compound, space group, experiment, functional, result
Ga2Se3, C2/m, Ga2Se3 (F-43m): refractive index 2.7 (Wemple-DiDomenico fit to the index from reflectance below the gap), r2SCAN+rVV10 shifted to the HSE06 gap, RI at 589 nm (along a) 2.66; n_b(589 nm) 3.03; index of refraction at 589 nm for light polarized perpendicular to the ab-plane 3.10
Y2Mo4O15, P21/c, -, DFT (r2SCAN), m_e* at 4° from the ab-plane normal 3.3 m0; effective electron mass in the b direction 4.3 m0; effective electron mass at 4° to the a direction 8.5 m0